* indium monotelluride [C2/m, #12]: LDA (remark: doubtful: the gap is so narrow that the bands may be crossed or inverted) calculated minimum direct band gap 0.178 eV; vs experiment: InTe (I4/mcm): band gap 0.22 eV (polycrystal, optical absorption)
* Pb3ZrTi2O9 [P4mm], +0.5% uniaxial strain along [001]: LDA lattice parameter a 3.923 Å, c-axis length 12.43 Å, mass density 8.271 g cm⁻³, average nearest-neighbour interatomic distance 2.035 Å, shortest bond length from O to its first coordination sphere 1.770 Å, distance from oxygen to the furthest atom in its first coordination sphere 2.190 Å
* MoSi2-type Hf2Cu [I4/mmm]: LAK average volume per atom 19.4 Å3/atom; vs experiment: volume 18.64 Å³/atom (diffraction)
* ordered Mg0.4Cd0.2Zn0.4O [R3m, #160]: MACE-MPA-0 (machine-learned potential) (remark: without LO-TO splitting) highest phonon wavenumber at q = 0 (without LO–TO splitting) 560 cm⁻¹
* La2TiInO6 [R-3, #148]: SCAN net magnetic moment μ 0.10 μB per atom
* ordered Ga0.5Al0.5N [P3m1, #156], uniaxially strained by -2% along [1-100]: GGA-PBE calculated minimum direct band gap 2.524 eV
* AlSc2Ga3N6 [P3m1, #156], uniaxially strained by -2% along [0001]: GGA-PBEsol reciprocal of the direction-averaged inverse hole effective mass 0.714 mₑ, energy difference ΔE with respect to the unstrained lattice 5.659 meV atom⁻¹, uniaxial stress σ (positive in tension) -8.984 GPa
* NaAgClBr [R3m, #160], -0.75% biaxial strain parallel to (0001): PET-OMat-S (machine-learned potential) average volume per atom 24.3 Å3/atom